First-principles data

Q: What does PBEsol+D3(BJ) give for Ag3CuS2 (I4_1/a, no. 88) (remark: doubtful)?
A: The directionally averaged hole effective mass (harmonic mean) is 0.648 m_e.

Q: What does DFT (PBEsol) give for SrNiSb2O6 (R3) (on the lattice of SrPdSb2O6)?
A: The directionally averaged hole effective mass (harmonic mean) is 1.238 m_e and the largest on-site spin moment is 1.497 μB.

Q: What does r2SCAN meta-GGA give for BaSr2Sc4O9 (R-3m, no. 166)?
A: The directionally averaged hole effective mass (harmonic mean) is 1.302 m_e.

Q: What does r²SCAN+rVV10 give for C7H8Se (P21)?
A: The directionally averaged hole effective mass (harmonic mean) is 3.007 m_e.

Q: What does vdW-DF2 give for CuMnO2 (P-1, no. 2)?
A: The directionally averaged hole effective mass (harmonic mean) is 1.789 m_e and the largest on-site spin moment is 3.480 μB.
In experiments on it, the ordered moment is 3.05 μB (triclinic, magnetically ordered, powder, for Mn, earlier neutron diffraction).

Q: What does GFN1-xTB (tight binding) give for HfSi3C4 (Amm2) (remark: doubtful)?
A: The directionally averaged hole effective mass (harmonic mean) is 2.494 m_e.

Q: What does rSCAN give for TiSi2O6 (C2, no. 5) (+2.4% uniaxial strain along [010])?
A: The directionally averaged hole effective mass (harmonic mean) is 2.793 m_e.

Task: estimate the r2SCAN meta-GGA result for TiGeO4 (P2_1/c, no. 14).
Answer: directionally averaged hole effective mass (harmonic mean) 1.650 m_e

Q: What does r2SCAN meta-GGA give for Si2CN4 (Aea2) (+1% uniaxial strain along [010], other dimensions held) (remark: doubtful)?
A: The directionally averaged hole effective mass (harmonic mean) is 2.054 m_e.

Task: estimate the DFT-LDA result for alpha-B2O3 (P3_121, no. 152) (-1.5% uniaxial strain along [0001]) (remark: doubtful).
Answer: directionally averaged hole effective mass (harmonic mean) 3.652 m_e

Task: estimate the DFT (PBEsol) result for SnSeO (P3_1, no. 144).
Answer: directionally averaged hole effective mass (harmonic mean) 1.352 m_e

Task: estimate the r²SCAN+D3(BJ) result for MgAt2 (P-3m1).
Answer: directionally averaged hole effective mass (harmonic mean) 0.526 m_e, Voigt–Reuss–Hill shear modulus 9.69 GPa, VRH-averaged elastic modulus E 24.44 GPa, elastic stiffness constant C11 45.41 GPa and elastic stiffness constant C12 14.00 GPa

Task: estimate the r2SCAN meta-GGA result for BaAgPSe4 (I-4, no. 82) (remark: doubtful: it relaxed to a cell whose proportions differ from the given one's by over 8%).
Answer: directionally averaged hole effective mass (harmonic mean) 1.853 m_e and median ħω of optical transitions 5.130 eV

Q: What does DFT (PBEsol) give for spinel ZnGa2O4 (Fd-3m) (+1.6% uniaxial strain along [001]) (remark: doubtful)?
A: The directionally averaged hole effective mass (harmonic mean) is 1.611 m_e.

Q: What does HSE06+D3 give for C3H12GaN (R3m, no. 160) (at 8 GPa) (remark: doubtful)?
A: The directionally averaged hole effective mass (harmonic mean) is 1.190 m_e.

Q: What does DFT-LDA give for CaZrP2O8 (C2/m) (remark: doubtful)?
A: The directionally averaged hole effective mass (harmonic mean) is 3.304 m_e.

Task: estimate the mTASK result for Sr2ScAuO6 (Fm-3m, no. 225) (at 6 GPa) (remark: doubtful).
Answer: directionally averaged hole effective mass (harmonic mean) 2.151 m_e

Q: What does r2SCAN meta-GGA give for TeSeO4 (Ima2, no. 46) (-1.5% biaxial strain in the (100) plane)?
A: The directionally averaged hole effective mass (harmonic mean) is 1.482 m_e, the strain energy E_s is 2.129 meV/atom and the mean in-plane normal stress in the tension-positive convention is -1.175 GPa.

Task: estimate the PBEsol+U result for SrCdYTaO6 (F-43m, no. 216) (remark: doubtful).
Answer: directionally averaged hole effective mass (harmonic mean) 0.603 m_e

Task: estimate the r²SCAN+rVV10 result for GaBN2 (Aem2, no. 39) (on the lattice of AlBN2).
Answer: directionally averaged hole effective mass (harmonic mean) 1.101 m_e

Q: What does r²SCAN+rVV10 give for WSe2 (P-6m2, no. 187)?
A: The directionally averaged hole effective mass (harmonic mean) is 0.921 m_e.
Measurements on WSe2 (monolayer, P63/mmc) find a hole mass of 0.45 m_e (monolayer, temperature dependence of Shubnikov-de Haas oscillation amplitude).

Q: What does DFT (PBEsol) give for ordered AgAl0.5Ga0.5Se2 (I-4, no. 82)?
A: The directionally averaged hole effective mass (harmonic mean) is 0.221 m_e, the Voigt–Reuss–Hill shear modulus is 18.44 GPa, the VRH-averaged elastic modulus E is 50.28 GPa, the elastic stiffness constant C11 is 80.00 GPa and the elastic stiffness constant C12 is 54.37 GPa.

Q: What does HSE06+D3 give for C2Cl16Si6 (P-1, no. 2) (at 1.5 GPa) (remark: doubtful)?
A: The directionally averaged hole effective mass (harmonic mean) is 3.364 m_e.

Task: estimate the AK13 result for Ba3ZrTi2O9 (Amm2, no. 38) (+1% biaxial strain in the (001) plane) (remark: doubtful).
Answer: directionally averaged hole effective mass (harmonic mean) 1.724 m_e

Task: estimate the DFT (PBEsol) result for ordered In0.6Al0.4P0.6Sb0.4 (Imm2, no. 44) (+1% uniaxial strain along [100], other dimensions held).
Answer: directionally averaged hole effective mass (harmonic mean) 0.125 m_e, strain energy E_s 0.888 meV/atom and longitudinal stress in uniaxial tension (+) or compression (−) 1.078 GPa

Q: What does SCAN give for ordered Sn0.5Si1.5O3 (R3, no. 146)?
A: The directionally averaged hole effective mass (harmonic mean) is 0.486 m_e.

Q: What does HSE06 hybrid DFT give for MgSiO3 ilmenite (-1.5% uniaxial strain along [1-100]) (remark: doubtful)?
A: The directionally averaged hole effective mass (harmonic mean) is 2.076 m_e.

Task: estimate the mBJ result for Zn2LuSbO6 (C2/m, no. 12).
Answer: directionally averaged hole effective mass (harmonic mean) 1.711 m_e

Q: What does SCAN+rVV10 give for C10H6Cl2N2S2 (P-1, no. 2) (remark: doubtful)?
A: The directionally averaged hole effective mass (harmonic mean) is 5.814 m_e.

Q: What does revTPSS give for SiP2O7 (P6_3/m, no. 176) (-1% biaxial strain in the (0001) plane)?
A: The directionally averaged hole effective mass (harmonic mean) is 1.879 m_e, the strain energy E_s is 1.525 meV/atom and the mean in-plane normal stress in the tension-positive convention is -1.474 GPa.

Task: estimate the DFT-LDA result for NbOBr2I (C2, no. 5).
Answer: directionally averaged hole effective mass (harmonic mean) 2.255 m_e

Q: What does rSCAN give for AlBiO3 (P-3m1)?
A: The directionally averaged hole effective mass (harmonic mean) is 1.372 m_e.